First-principles data

With GGA-PBE, we obtain for ZnSnO3 (zinc tin trioxide) (R3c) an atomic volume of 12 A^3/atom.

Calculations on ordered Ge0.9Si0.1 (I-4m2) (sheared by +2.25% between the [100] and [001] axes) with GGA-PBEsol yield a nearest-neighbor distance averaged over all atoms of 2.431 Å, a minimum distance from Ge to its nearest neighbors of 2.405 Å and a maximum distance from Ge to its first-shell neighbors of 2.467 Å.

With WC, we obtain for Au2BiSn (P-6m2) (remark: doubtful) an average vF of 7.969 10⁵ m/s.

In the lab, CuBr (F-43m) shows a highest zone-centre phonon of 135 cm⁻¹ (77 K, inelastic neutron scattering). Calculations on copper monobromide-V with GGA-PBEsol (remark: without LO-TO splitting) yield a maximum zone-center phonon frequency (no LO-TO splitting) of 195 1/cm.

Calculations on SiGe (I-4m2) with GGA-PBEsol yield a density of states within about 0.2 eV of the Fermi energy of 0.371 states/eV per atom and an average vF of 13.41 10⁵ m/s.

Calculations on a two-dimensional structure of Sn3MgO4 (biaxially strained in plane by +0.75%) with PET-OMat-S+D3(BJ) (machine-learned potential) yield a ΔE vs. the undeformed cell of 1.071 meV/atom and a mean in-plane 2D stress (positive = tensile) of 0.604 N/m.

Calculations on Au4CuAl5 (P-6m2) with MACE-MPA-0 (machine-learned potential) (remark: doubtful: it relaxed to a cell whose proportions differ from the given one's by over 8%) yield an arithmetic mean of the Voigt and Reuss shear moduli of 17.35 GPa, a VRH-averaged elastic modulus E of 48.96 GPa, a stiffness matrix element C11 of 101.4 GPa, a stiffness matrix element C12 of 78.47 GPa, a stiffness matrix element C13 of 116.8 GPa and a stiffness matrix element C33 of 181.4 GPa.

With LDA, we obtain for HfMoN2 (P-3m1) an average vF of 3.891 10⁵ m/s.

Calculations on LuAlO3 (lutetium orthoaluminate) (R32) with optB86b-vdW (remark: doubtful: it includes the strain energy of another functional's geometry) yield a ΔHf of -3.4 eV atom⁻¹.

Calculations on Cs4BiTaCl12 (R-3m) (+1% biaxial strain in the (0001) plane) with r2SCAN+D3(BJ)-ATM yield an atomic volume of 33 A^3/atom.

Calculations on MnZn (Pm-3m) ((110) plane strained biaxially by +2%) with r²SCAN (remark: doubtful) yield a ΔE vs. the undeformed cell of 7.931 meV/atom and a mean in-plane normal stress in the tension-positive convention of 4.050 GPa.

With AM05, we obtain for NaNiO2 (P21/c) (+1% biaxial strain in the (001) plane) a magnetic moment per atom of 0.2 Bohr magnetons per atom.

Calculations on MgZn2Se3 (Imm2) with SevenNet-l3i5 (machine-learned potential) yield a lowest optical-branch frequency at the BZ center (negative for an imaginary mode) of 60.00 1/cm.

With GGA-PBE, we obtain for a two-dimensional structure of Mo2NbS5Se a ΔHf of -0.9 eV atom⁻¹.

Calculations on ordered LuGa0.5Al0.5O3 (R3) with LDA yield a calculated VBM–CBM gap of 3.9 eV.

With BLYP, we obtain for Fe2CoPt (R3m) a magnetic moment per atom of 1.9 Bohr magnetons per atom.

With revPBE+SOC, we obtain for Ag2CuSn (P21/m) a total density of states (TDOS) at EF of 0.237 states/eV per atom.

Calculations on Cs4P2S5 (Cm) with LDA (remark: doubtful) yield an orientationally averaged effective hole mass (harmonic average) of 2.890 m₀.

With SevenNet-l3i5 (machine-learned potential), we obtain for Ba2RuTaO6 (P4/mmm) an atomic volume of 14 A^3/atom.

With GGA-PBE, we obtain for MnFe2Pd3 (P2/m) (lattice fixed to that of MnFe2Ni3) a magnetic moment per atom of 1.6 Bohr magnetons per atom.

Experiment gives MgO (Fm-3m) a Young's modulus of 315 GPa (ceramic, 293 K). Experiment gives MgO (cubic, Fm-3m) a shear modulus of 130.3 GPa. Calculations on MgO (magnesium monoxide) (F-43m) with GGA-PBEsol yield an arithmetic mean of the Voigt and Reuss shear moduli of 46.23 GPa, a VRH-averaged elastic modulus E of 123.1 GPa, a stiffness matrix element C11 of 147.8 GPa, a stiffness matrix element C12 of 108.8 GPa and a stiffness matrix element C44 of 81.34 GPa.

With MACE-MPA-0 (machine-learned potential), we obtain for ScSn2TaO6 (Amm2) a lowest optical-branch frequency at the BZ center (negative for an imaginary mode) of 52.77 1/cm.

Calculations on NbTi3O8 (P2/m) ((010) plane strained biaxially by +1%) with WC (remark: doubtful) yield a density of states within about 0.4 eV of the Fermi energy of 0.308 states/eV per atom.

Calculations on Ga2CS (R3m) (under uniaxial strain of -2% in the [0001] direction) with GGA-PBEsol (remark: without LO-TO splitting) yield a maximum zone-center phonon frequency (no LO-TO splitting) of 655 1/cm.

With GGA-PBEsol, we obtain for ordered KTa0.5Nb0.5O3 (P4/mmm) an atomic volume of 13 A^3/atom.

With PET-OMat-S (machine-learned potential), we obtain for Ti2V2Si3Pd (Pm) a lowest optical-branch frequency at the BZ center (negative for an imaginary mode) of 99.62 1/cm.

With LDA, we obtain for Zr3NbSe8 (Pmm2) (remark: doubtful: it includes the strain energy of another functional's geometry) a ΔHf of -1.1 eV atom⁻¹.

With GGA-PBEsol, we obtain for a two-dimensional structure of ordered SnS0.5Se0.5 (remark: without LO-TO splitting) a maximum zone-center phonon frequency (no LO-TO splitting) of 271 1/cm.

With EAM (force field), we obtain for PdNi2 (P-3m1) a stiffness matrix element C44 of 47.00 GPa, a ν_VRH of 0.336, a longitudinal wave velocity of the polycrystalline aggregate of 4.660 km/s, a vt (polycrystal) of 2.318 km/s and a Debye temperature ΘD from the average sound velocity of 333.9 K.

Calculations on Zn2TiGeO6 (R3) with GGA-PBE (remark: without LO-TO splitting) yield a maximum zone-center phonon frequency (no LO-TO splitting) of 712 1/cm.

Calculations on delta′-LiAl3 with CHGNet 0.3.0 (machine-learned potential) yield an atomic volume of 16 A^3/atom.

Calculations on TiNbSiGe (Pmmm) with GGA-PBEsol yield a maximum distance from Ge to its first-shell neighbors of 3.008 Å.